Calculated properties

r2SCAN gives Sr2NiTaO6 (strontium nickel tantalum oxide) (R-3) an average volume per atom of 12.0 Å^3/atom.
r2SCAN predicts that ordered In0.75Ga0.25Br (Pmm2) has an optical dielectric constant of 7.52.
r2SCAN gives FeCo3P2 (iron cobalt phosphide) (Pmn2_1) a formation energy of -0.43 eV atom⁻¹.
r2SCAN+rVV10 gives TiWC2 (R-3m) an average volume per atom of 10.1 Å^3/atom.
AMSET in r2SCAN with spin-orbit coupling predicts that Rb4OBr2 (I4/mmm) (temperature: 300, carriers: electrons, doping: 19) has an AMSET-calculated electron mobility μe at room temperature of 10 cm² V⁻¹ s⁻¹, an AMSET-predicted Seebeck coefficient α at room temperature for 10¹⁹ cm⁻³ electron doping of -182 uV/K and an n-type PF_max at room temperature calculated with AMSET of 2.7 μW/(cm K²).
HSEsol gives Ni2In-type SrH2 a formation energy of -0.61 eV atom⁻¹. As measured, SrH2 (orthorhombic, Pnma) has a formation enthalpy of -176.7 kJ/mol (298 K).
PBE0 predicts that BaBeNH (Pmc21) has a total magnetic moment per atom of 0.00 μ_B/atom.
r2SCAN+U gives In3MoBr5 (indium molybdenum bromide) (C2/m) an average volume per atom of 35.6 Å^3/atom.
r2SCAN+rVV10 predicts that ordered Rb0.5K0.5Te (P-62m) has a ρ of 3.55 g/cm³, a decomposition energy ΔEd (compound minus competing phases) of 28 meV atom⁻¹ and an E_coh per atom of 2.69 eV atom⁻¹.
r2SCAN+rVV10 predicts that Se6I2 (C2) has an average volume per atom of 32.0 Å^3/atom.
r2SCAN gives ScCoH6 (C2/m) a ρ of 3.50 g/cm³, a decomposition energy ΔEd (compound minus competing phases) of 35 meV atom⁻¹ and an E_coh per atom of 3.11 eV atom⁻¹.
r2SCAN+rVV10 gives LiMnO2 (lithium manganese oxide) (Pmmn) a formation energy of -2.24 eV atom⁻¹. Experiment gives it a formation enthalpy of -839.4 kJ/mol, or -2.175 eV/atom (powder, 300 K).